Within DFT (PBE), NaLaZr2O6 (Imm2, No. 44) (remark: doubtful: it includes the strain energy of another functional's geometry) is found to have a formation energy of -3.18 eV per atom.
Within DFT (PBEsol), GeHfCSn (R3m) is found to have a volume of 19.6 Å³ per atom.
Within DFT (PBEsol), Ti2TaNi2PdGe3 (Amm2) (+1.5% biaxial strain in the (001) plane) (remark: doubtful: the average over energy may be far from the value at the Fermi level itself, and can even change the other way) is found to have a density of states within about 0.2 eV of the Fermi level of 0.541 states/eV per atom.
Within DFT (PBE), rock-salt CaTe (Fm-3m, No. 225) is found to have a volume of 32.6 Å³ per atom. As measured, it has a volume of 31.93 Å³/atom (diffraction).
chalcopyrite BeSiN2 (I-42d) (at 2.5 GPa) was studied in DFT (PBE), where its lattice constant a equals 4.058 Å, its lattice constant c equals 8.141 Å, its density equals 3.226 g/cm³, its mean distance to the nearest neighbour equals 1.755 Å and its mean distance from the Be site to its 4 nearest neighbours equals 1.768 Å. In experiments on BeSiN2 (wurtzite, P63mc) at ambient pressure, the density is 3.24 g/cm³ (calculated from lattice parameters, X-ray).
Within PET-OMat-S (machine-learned potential), RuFe3Si4 (R3, No. 146) (+1% biaxial strain in the (0001) plane, other dimensions held) is found to have an energy relative to the unstrained cell of 3.466 meV/atom and a mean in-plane stress, positive in tension of 4.652 GPa.
ordered Sn0.5Ge0.5SSe (P-3m1, No. 164) was studied in PBE+D3(BJ), where its volume equals 22.5 Å³ per atom.
Within DFT (PBEsol), tetragonal Ruddlesden–Popper La4Ni3O10 (+0.5% uniaxial strain along [001]) is found to have a lattice constant a of 3.794 Å, a lattice constant c of 27.57 Å, a density of 7.462 g/cm³, a mean distance to the nearest neighbour of 2.067 Å, a shortest distance from O to its first shell of neighbours of 1.897 Å and a longest distance from O to its first shell of neighbours of 2.086 Å. Measurements on unstrained La4Ni3O10 (Fmmm) find a density of 7.16 g/cm³ (powder, 298 K, from literature cell parameters, X-ray density). Measurements on unstrained La4Ni3O10 (I4/mmm) find a = 3.843, c = 27.942 Å (single crystal, 301.15 K, single-crystal X-ray diffraction).
ordered Sn0.2Ge0.8Se (Cm, No. 8) (-3% biaxial strain in the (001) plane) was studied in AM05, where its calculated band gap equals 0.00 eV.
Within DFT-LDA, MnZn3 (P4/mmm) is found to have a magnetic moment of 0.00 μB per atom.
W2MoCrC4 (Cm, No. 8) was studied in DFT (PBEsol), where its density of states within about 0.4 eV of the Fermi level equals 0.239 states/eV per atom and its energy relative to the Pmm2 order with 44% unlike pairs equals -3.653 meV/atom.
An ultrathin sheet of GeSSe was studied in HSE06 hybrid DFT, where its calculated band gap equals 0.79 eV.